crystal	space group	case	method	remark	highest-frequency Γ mode without LO–TO splitting [cm⁻¹]	measured
SrCa₂SSe₂	No. 71	-1.2% biaxial strain in the (001) plane	r2SCAN	without LO-TO splitting	241	-
YCuMnGe₂	No. 119	+1.5% uniaxial strain along [110], other dimensions held	PBEsol	without LO-TO splitting	266	-
Ga₅PAs₄	No. 119	-	rev-vdW-DF2	without LO-TO splitting	334	-
Sn3InO	Pm-3m	-1% biaxial strain in the (001) plane	HSE06	without LO-TO splitting	94	-
TiNbCu₃Al	No. 38	-	PBEsol	without LO-TO splitting	321	-
Al2B3N5	I-4m2	+2% biaxial strain in the (100) plane	PBEsol	without LO-TO splitting	1088	-
PtTa₂S₄Se₂	No. 12	-	rVV10	without LO-TO splitting	353	-
InGa₆As₇	No. 119	-	r2SCAN	without LO-TO splitting	279	-
LiLa2AuO2Se2	P-4m2	+1.6% biaxial strain in the (001) plane	r2SCAN	without LO-TO splitting	427	-
HfVGe₂	No. 44	-	PET-OMat-S (machine-learned potential)	without LO-TO splitting	293	-
Ti₂Sn	No. 139	-	r2SCAN	without LO-TO splitting	268	-
SrIrZn₂	No. 160	-4.5% biaxial strain in the (0001) plane, other dimensions held	HSE06	without LO-TO splitting	278	-
CuGa₃P₂S₂	No. 115	-	SG4	without LO-TO splitting	384	-
ZrRhPdAu	No. 47	-1.6% uniaxial strain along [010]	PBEsol	without LO-TO splitting	202	-
BNT (NaBiTi₂O₆)	No. 44	-	r2SCAN+D3(BJ)-ATM	without LO-TO splitting	818	-
NaMnCl3	R-3	+1.5% biaxial strain in the (11-20) plane	PBEsol	without LO-TO splitting	237	-
InMgBi	F-43m	at 3 GPa	HSE06	without LO-TO splitting	157	-
LaYCo	No. 71	at 6 GPa	PET-OMat-S (machine-learned potential)	without LO-TO splitting	197	-
SnGe₇C₄	No. 156	+1% uniaxial strain along [11-20]	r2SCAN	without LO-TO splitting	671	-
PbCd₄Te₂Se₃	No. 8	-	r2SCAN	without LO-TO splitting	192	-
zircon-type hafnium(IV) silicate	-	+2% biaxial strain in the (110) plane	SevenNet-l3i5 (machine-learned potential)	without LO-TO splitting	938	unstrained HfSiO4 (I41/amd): highest zone-centre phonon = 1022 cm⁻¹ (powder, Raman spectroscopy)
AgIn3As2S2	P-4m2	at 4.5 GPa	LDA	without LO-TO splitting	315	-
B₂NP	No. 115	-	LDA	without LO-TO splitting	928	-
MgPb₂SSe₂	No. 36	-	PBEsol	without LO-TO splitting	275	-